Computed values

## tetragonal Sr2BiF2(101) surface (I4/mmm), 15.5-Å-thick slab
SOGGA results
remark: doubtful: it includes the strain energy of another functional's geometry
surface energy γ: 0.63 J/m^2

## cubic Sr2AgBi(110) surface (Fm-3m), 5.6-Å-thick slab
HSE results
remark: doubtful: it includes the strain energy of another functional's geometry
surface energy γ: 0.52 J/m^2

## Ca2NBr (R-3m), (11-20) surface, 5.5 Å film
HSE06@PBE results
electron affinity: 2.11 eV

## post-perovskite magnesium metagermanate
HLE17 results
calculated lowest direct bandgap: 3.365 eV
lab value: MgGeO3 (Pbca): optical gap 5.68 eV (polycrystal, 295 K, diffuse reflectance)